First-principles data

crystal & symmetry & system & method & remark & result & measured \\
\hline
CoPt$_{2}$Ni & Pmmm, no. 47 & - & PBEsol & - & net magnetic moment μ 0.80 μB/atom & - \\
cinnabar-type HgTe & - & (0001) in-plane biaxial strain of -2% & r2SCAN & - & minimum optical phonon frequency ω$_{min}$ at the Γ point (imaginary modes negative) 20.31 cm^-1 & - \\
LiScS$_{2}$ & P3m1, no. 156 & cell parameters taken from LiAlS$_{2}$ & PBEsol & - & mean nearest-neighbor separation 2.306 Å; mean bond length between the Sc site and its 4 nearest neighbours 2.388 Å & - \\
SnGeS2 & Cmc21 & - & rev-vdW-DF2 & - & electron band mass 0.31 m₀ & - \\
GaAl$_{2}$B$_{3}$N$_{6}$ & Cm, no. 8 & -0.75% uniaxial strain parallel to [010] & vdW-DF-C09 & - & mean atomic volume 8.9 Å^3/atom & - \\
InGaO3 & R-3 & - & PBE & - & calculated band gap E$_{g}$ 1.45 eV & InGaO3 (β-Ga2O3 type, C2/m): band gap 3.3 eV (approximate) \\
auricupride (AuCu$_{3}$) & - & - & PBEsol & - & near-Fermi-level density of states (DOS, window half-width ≈ 0.2 eV) 0.285 states/eV per atom & - \\
GaAlPSb & Pmm2, no. 25 & - & PBEsol & - & calculated min. direct gap 0.317 eV & - \\
SnSi$_{4}$Ge$_{5}$ & R3m, no. 160 & (0001) in-plane biaxial strain of -0.75% & PBEsol & - & near-Fermi-level density of states (DOS, window half-width ≈ 0.2 eV) 0.083 states/eV per atom; strain energy per atom 1.343 meV atom⁻¹; mean in-plane stress (negative in compression) -1.211 GPa & - \\
Al$_{4}$TeSe$_{2}$S & - & ultrathin sheet & PBEsol+D3 & - & reciprocal of the direction-averaged inverse hole effective mass 0.231 m₀ & - \\
CdZnSeTe & R3m, no. 160 & cell parameters taken from PbZnSeTe & LDA & - & calculated band gap E$_{g}$ 0.00 eV & - \\
SrZrO$_{3}$ & Amm2, no. 38 & - & HSE06@PBE & - & calculated band gap E$_{g}$ 5.45 eV & - \\
CaAg4Sb2 & R-3m & - & MACE-MPA-0 (machine-learned potential) & - & single-crystal elastic constant C44 11.16 GPa & - \\
CaCu5-type LaCo$_{5}$ & P6/mmm, no. 191 & (11$\bar{2}$0) in-plane biaxial strain of -1.2% & PET-OMat-S (machine-learned potential) & - & strain energy per atom 1.795 meV atom⁻¹; mean in-plane stress (negative in compression) -1.795 GPa & - \\
ReSSe & - & ultrathin sheet & PBEsol & - & electron work function 4.42 eV & - \\
Al2NAs & Pmn21 & +2% uniaxial strain along [100], other dimensions held & PET-MAD-S 1.6 (machine-learned potential) & - & strain energy per atom 3.581 meV atom⁻¹; uniaxial stress σ (positive in tension) 3.617 GPa & - \\
Mg2GeSiO6 & Cc & +2.4% biaxial strain in the (010) plane & RPBE+D3 & - & calculated min. direct gap 3.636 eV & - \\
AlPS$_{4}$ & - & ultrathin sheet & PBEsol & - & valence band maximum below the vacuum level 6.20 eV & - \\
wurtzite BeO & - & (10$\bar{1}$0) in-plane biaxial strain of +1.6% & PBEsol & - & strain energy per atom 4.972 meV atom⁻¹; mean in-plane stress (negative in compression) 7.476 GPa & - \\
Zn$_{6}$Te$_{5}$S & P31m, no. 157 & - & MACE-MPA-0 (machine-learned potential) & without LO-TO splitting & maximum zone-center phonon frequency (no LO-TO splitting) 262 cm^-1 & - \\
HfCl$_{4}$ & C2/c, no. 15 & - & HSE06 & - & calculated min. direct gap 5.171 eV & - \\
MgS$_{3}$ & P$\bar{4}$2$_{1}$m, no. 113 & - & PBEsol & without LO-TO splitting & maximum zone-center phonon frequency (no LO-TO splitting) 444 cm^-1 & - \\
MnFeAgGe & F$\bar{4}$3m, no. 216 & - & PBEsol & - & mean atomic volume 13.6 Å^3/atom & - \\
PbSe & Fm$\bar{3}$m, no. 225 & cell parameters taken from SnSe & PBEsol & - & G$_{H}$ 34.87 GPa; Hill-averaged Young's modulus 90.61 GPa; single-crystal elastic constant C11 195.1 GPa; single-crystal elastic constant C12 15.35 GPa; single-crystal elastic constant C44 16.18 GPa; isotropic Poisson ratio (VRH) 0.299 & unstrained PbSe (Fm-3m): shear modulus 25.3 GPa (300 K, from measured sound speeds, ultrasonic pulse-echo), C11 123.7 GPa (300 K), C12 19 GPa (300 K), C44 15.91 GPa (298 K), Poisson's ratio 0.28; unstrained PbSe (clausthalite, Fm-3m): Young's modulus 66.9 GPa \\
NaN$_{3}$ & C2/m, no. 12 & pressure: 3 GPa & HSE06@PBE & - & calculated min. direct gap 5.993 eV & - \\
SnGe$_{2}$SiO$_{8}$ & Immm, no. 71 & - & MACE-MPA-0 (machine-learned potential) & - & ΔE$_{f}$ -1.98 eV atom⁻¹ & - \\
HfNb$_{2}$N$_{3}$ & P2/m, no. 10 & pressure: 5 GPa & revTPSS & - & near-Fermi-level density of states (DOS, window half-width ≈ 0.4 eV) 0.397 states/eV per atom & - \\
normal spinel MnGa$_{2}$O$_{4}$ & - & - & SevenNet-l3i5 (machine-learned potential) & - & mean atomic volume 11.3 Å^3/atom & - \\
Al$_{2}$AsSb & R3m, no. 160 & - & PBE & - & electron band mass 0.08 m₀ & - \\
Sr$_{2}$SbNbO$_{6}$ & P4/mmm, no. 123 & - & PBE & - & near-Fermi-level density of states (DOS, window half-width ≈ 0.2 eV) 0.183 states/eV per atom & - \\
RuIr & P4/mmm, no. 123 & - & PBE & - & cell length a 2.712 Å; unit cell dimension c 3.844 Å; mass per unit volume 17.22 g cm⁻³; mean nearest-neighbor separation 2.712 Å & - \\
K$_{2}$TaNbO$_{6}$ & P4/mmm, no. 123 & (110) in-plane biaxial strain of +1% & PBE & - & mean atomic volume 13.2 Å^3/atom & - \\